MgIn3AsSe4 in R3m by r2SCAN+rVV10 => shear modulus μ 14 GPa, Young's modulus (Y) 37 GPa
Cs2Cu2SnSe4 in Ibam, temperature: 300 by Boltzmann equation in PET-MAD, on a structure that the potential relaxed and DFT didn't => mean frequency-normalised phonon linewidth at room temperature from MLIP-based Boltzmann transport 17.10 %
AlCrF6 in R-3, temperature: 300 by Boltzmann equation in the hybrid HSE06 => HSE06-BTE average phonon linewidth normalized by frequency at room temperature 1.42 %, coherence (tunnelling) conductivity normalised to total κ_L at room temperature (HSE06 + BTE) 3.47 %
Sc6RuN4 (scandium ruthenium nitride) in I4/mmm, (001) facet by r2SCAN => γ_surf 1.13 J/m²
Al4GeO8 in P2_1 by r2SCAN => bulk modulus B 168 GPa
InAlS2 (indium aluminum sulfide) in I4/mcm by HSE06 (remark: or more) => minimum same-k energy spacing from the lowest conduction band to the next near the conduction band minimum in HSE06 3 eV
PbZnTe2 in R3m, temperature: 600, bands: hse06, carriers: holes, doping: 19 by phonons at Γ and the response to a field (r2SCAN+rVV10) => low-frequency dielectric constant used as input to AMSET 17.2, ħω_po 13 meV
SnGe2N2 in Cmc21 by HSE06 => calculated VBM–CBM gap 1.70 eV
LiNbO3-type ZnTiO3 by r2SCAN+rVV10 => crystal density 5.26 g/cm³, decomposition energy ΔE_d (compound minus competing phases) 25 meV atom⁻¹, atomization energy per atom 5.71 eV/atom; vs lab value: ZnTiO3 (R-3): density 5.12 g/cm³ (298 K)
DyInI3Br in P2_1/c by r2SCAN+rVV10 => shear modulus μ 7 GPa, Young's modulus (Y) 17 GPa
HfB2O5 in I41/amd by r2SCAN => atomic volume 10.9 Å^3/atom
Pb2HfTiO6 (lead hafnium titanium oxide) in R3 by an independent-particle absorption spectrum (r2SCAN, shifted to HSE06's gap) => calculated energy of the absorption threshold above the fundamental gap 0.64 eV, birefringence at a wavelength of 589 nm 0.080, refractive index n (λ = 589 nm) 2.06
Sr2GaSbO6 in I4/m by HSE06 => calculated VBM–CBM gap 3.32 eV; vs lab value: band gap 3.52 eV (powder, 295 K, diffuse reflectance)
WO3 (tungsten oxide) in Aem2 by HSE06 => calculated minimum direct band gap 3.32 eV, crystal density 6.70 g/cm³, decomposition energy ΔE_d (compound minus competing phases) 10 meV atom⁻¹; vs lab value: WO3 (P21/c): smallest direct gap 3.5 eV (direct optical gap, photoelectrochemical), density 7.16 g/cm³ (specific gravity)
NiPtO3 (nickel platinum oxide) in R3c by r2SCAN+U => shear modulus μ 97 GPa, Young's modulus (Y) 254 GPa
Li8ZrW6N12 (lithium zirconium tungsten nitride) in P-31m by r2SCAN => atomic volume 9.3 Å^3/atom